DFT (PBE) gives the (110) face of CsCl-type nickel monoaluminide (8.1 Å thick film) a work function of 4.56 eV. In the lab, it shows a work function of 4.81 eV (CsCl structure (B2), (110) face, photoemission low-energy cutoff).
HSE06@PBE gives the (100) face of Sr$_2$MgB$_2$S$_6$ (C2/m, #12) (9.7 Å thick film) a calculated smallest direct gap of 2.713 eV.
DFT (PBE) predicts that the (100) surface of TiNiSi (P4/nmm) (9.0 Å film) has a density of states within about 0.2 eV of the Fermi level of 0.938 states/eV per atom.
DFT-LDA predicts that the (010) face of TiCoNi$_2$Al$_2$ (Amm2, #38) (8.3 Å thick film) (remark: doubtful: it includes the strain energy of another functional's geometry) has a surface energy of 2.17 J/m2.
PW91 gives the (110) face of CrAu$_4$ (I4/m, #87) (4.6 Å thick film) a work function of 5.15 eV.
r²SCAN+rVV10 gives bismuth replacing tellurium (Bi$_{\mathrm{Te}}$) in PtMoSe$_3$Te (P3m1, #156) (1-in-4 replacement) a density of states within about 0.4 eV of the Fermi level of 0.484 states/eV per atom.
DFT (PBEsol) predicts that AgPt$_3$Au$_2$ (C2, #5) has an energy of formation of 0.03 eV/atom.
PBE+D3(BJ) predicts that the (11-20) face of HgZn$_3$S$_4$ (P3m1, #156) (5.8 Å thick film) (remark: doubtful: it includes the strain energy of another functional's geometry) has a surface energy of 0.53 J/m2.